Calculated properties

| Compound | Space group | System | lab value | Method | Remark | Result |
|---|---|---|---|---|---|---|
| bismuthinite (Bi2S3) | Pnma | - | static permittivity = 100 (single crystal) | PBEsol | - | static dielectric constant κ 67.2 |
| magnesium metasilicate | C2/m | point defect V_Mg⁰, 30-atom host supercell, chemical potentials taken from the elemental phases | - | PBEsol | - | defect formation enthalpy ΔH_f 7.81 eV |
| NaTaO3 | R3c | - | NaTaO3 (orthorhombic perovskite, Pnma): formation enthalpy = -2.856 eV/atom (powder, 298 K, oxide melt solution calorimetry with thermochemical cycle) | PBEsol | doubtful: it includes the strain energy of another functional's geometry | formation enthalpy -2.67 eV per atom |
| Fe₂CoPd(110) | P4/mmm | 3.9 Å thick film | - | PBE | - | electronic DOS in a window of about ±0.2 eV centered on the Fermi energy 0.859 states/eV per atom; electron spin polarization in an energy window around E_F -62.50 %; largest atomic spin magnetic moment 2.933 Bohr magnetons |
| PdAg₃ | P6̄m2 | - | - | r²SCAN | - | computed E_g 0.00 eV |
| VSiC₂ | P3m1 | point defect B_Si (site 2 of 2), 1-in-8 replacement | - | PET-MAD-S 1.6 (machine-learned potential) | - | energy of substitution 1.73 eV |
| GeCSi₂O₈ | P3 | - | - | PBEsol | - | harmonic average of the effective mass of holes over crystal directions 1.950 m0 |
| PdSeS | P2₁/c | point defect V_Pd⁰ (site 1 of 2), 24-atom host supercell, chemical potentials taken from the elemental phases | - | r²SCAN | doubtful: it includes the strain energy of another functional's geometry | defect formation enthalpy ΔH_f 1.81 eV |